Computed values

compound	space group	system	measured	method	remark	result
rhombohedral WSTe	R3m, rhombohedral	at p = 4 GPa	-	PBE+D3(BJ)	-	relative volume change -5.584 %
SiSb	P-6m2	-	-	DFT-PBEsol	-	cell volume per atom 21.3 Å^3/atom
orthorhombic TaNbO4	Cmmm, orthorhombic	at p = 8 GPa	-	TPSS	-	DOS within ~0.2 eV of E_F 0.447 states/eV per atom
orthorhombic La2AlTaO7	Cmmm, orthorhombic	-	-	DFT-PBE	-	m_e* 0.29 m_0
TaMoS4	P-6m2	-0.5% biaxial strain in the (0001) plane	-	PBE+D3(BJ)	-	lowest zone-center optical phonon frequency (negative if imaginary) 27.71 1/cm
CdPO3	R3	+2.4% uniaxial strain along [0001]	-	DFT-PBEsol	-	cell volume per atom 16.8 Å^3/atom
monoclinic ZrW2TiSi4	Pm, monoclinic	biaxially strained by +1.5% in the (001) plane	-	MACE-MPA-0 (machine-learned potential)	doubtful: it relaxed to a cell whose proportions differ from the given one's by over 8%	strain energy 4.024 meV atom⁻¹; half-trace of the in-plane stress tensor (compression negative) 2.928 GPa
SiC	P-6m2	-	SiC (phase not stated): shear modulus = 170 GPa (ceramic, sintered plate, average of nine points, ultrasonic pulse-echo), Young's modulus = 430 GPa	GFN1-xTB (tight binding)	-	G_H 121.5 GPa; aggregate Young's modulus Y (VRH) 302.5 GPa; elastic stiffness constant C11 375.7 GPa; elastic stiffness constant C12 113.6 GPa; elastic stiffness constant C13 88.92 GPa; elastic stiffness constant C33 447.4 GPa
tetragonal WGeSi	I4mm, tetragonal	-	-	DFT (LDA)	-	formation energy from the elements -0.21 eV/atom
Sc2InAlO6	R3	+2% biaxial strain in the (0001) plane, other dimensions held	-	hybrid DFT (HSE06)	-	computed direct band gap 5.293 eV
orthorhombic ZnGeO2	Cmc2_1, orthorhombic	-	-	rev-vdW-DF2	-	cell volume per atom 11.9 Å^3/atom
W3S5Se	Cm	+2% biaxial strain in the (001) plane	-	PBE+D3(BJ)	-	computed E_gap 0.78 eV
monoclinic Mo4SSeTe6	Pm, monoclinic	uniaxial [010] strain of +1.5%, laterally clamped	-	DFT (r2SCAN)	-	hole effective mass m_h* harmonically averaged over directions 1.565 m_0
NaLaTi2O6	P4/mmm	-	-	PBE+U	doubtful	hole effective mass m_h* harmonically averaged over directions 1.504 m_0
L12 TiCo3	-	-	-	DFT-PBE	-	DOS within ~0.2 eV of E_F 1.367 states/eV per atom; ⟨v_F⟩ 2.267 10⁵ m/s
tetragonal CsPbIBr2	P4/mmm, tetragonal	-	-	SevenNet-l3i5 (machine-learned potential)	-	cell volume per atom 46.1 Å^3/atom
monoclinic Sn2Ge2SeTe3	Cm, monoclinic	-	-	revPBE	-	cell volume per atom 31.3 Å^3/atom
SnGe4	R3m	+2.4% biaxial strain in the (010) plane, other dimensions held	-	DFT-PBE	-	average nearest-neighbor distance 2.573 Å; minimum first-shell distance around Ge 2.534 Å; longest Ge bond length in the first coordination shell 2.743 Å
Ruddlesden-Popper Sr2ZrO4	-	-	-	DFT (r2SCAN)	-	lowest zone-center optical phonon frequency (negative if imaginary) 33.28 1/cm
tetragonal MgO	P4/mmm, tetragonal	-	MgO (cubic, Fm-3m): band gap = 7.5 eV	r²SCAN+rVV10	-	computed E_gap 2.23 eV
W2Mo2S3Te5	Pm	-	-	r²SCAN+D3(BJ)	-	cell volume per atom 23.0 Å^3/atom
hexagonal Cs2Zn3N2O	P6/mmm, hexagonal	-	-	SevenNet-l3i5 (machine-learned potential)	-	cell volume per atom 29.3 Å^3/atom
monoclinic IrMn	C2/m, monoclinic	biaxially strained by +1.5% in the (001) plane	unstrained IrMn (P4/mmm): volume = 13.53 Å³/atom (diffraction)	DFT-PBEsol	-	cell volume per atom 13.3 Å^3/atom
orthorhombic ZrSnS4	Cmmm, orthorhombic	-	-	DFT-PBE	-	lowest zone-center optical phonon frequency (negative if imaginary) -63.73 1/cm
cubic TiP	Fm-3m, cubic	-	-	DFT-PBEsol	-	cell volume per atom 15.0 Å^3/atom
trigonal SrGaSnH	P3m1, trigonal	-	a = 4.483, c = 5.191 Å (diffraction)	DFT-PBE	-	ρ 5.092 g/cm^3; average nearest-neighbor distance 2.203 Å; unit cell dimension a 4.488 Å; lattice constant c 5.179 Å; average nearest-neighbor distance at the 3-coordinate Sn site 2.703 Å
monoclinic RuSb4	P2_1/c, monoclinic	-	-	PET-MAD-S 1.6 (machine-learned potential)	-	formation energy from the elements -0.05 eV/atom
cubic Ti2Ge	Fd-3m, cubic	-	-	DFT-PBEsol	-	ρ 5.344 g/cm^3; average nearest-neighbor distance 2.525 Å; unit cell dimension a 9.424 Å; average nearest-neighbor distance at the 6-coordinate Ge site 2.525 Å
Zr3CN2	P-3m1	+0.75% uniaxial strain along [1-100]	-	DFT-PBEsol	-	DOS within ~0.2 eV of E_F 0.298 states/eV per atom; strain energy 0.794 meV atom⁻¹; uniaxial stress (tension positive) 2.964 GPa
rhombohedral Li2BiSbO6	R3, rhombohedral	biaxially strained by -1.6% in the (0001) plane	-	DFT-PBEsol	-	cell volume per atom 11.6 Å^3/atom
CuCd	Pm-3m	+1% biaxial strain in the (001) plane	-	DFT-PBEsol	-	cell volume per atom 15.4 Å^3/atom
Ga2PCl	P3m1	-	-	DFT-PBEsol	doubtful: it includes the strain energy of another functional's geometry	formation energy from the elements -0.22 eV/atom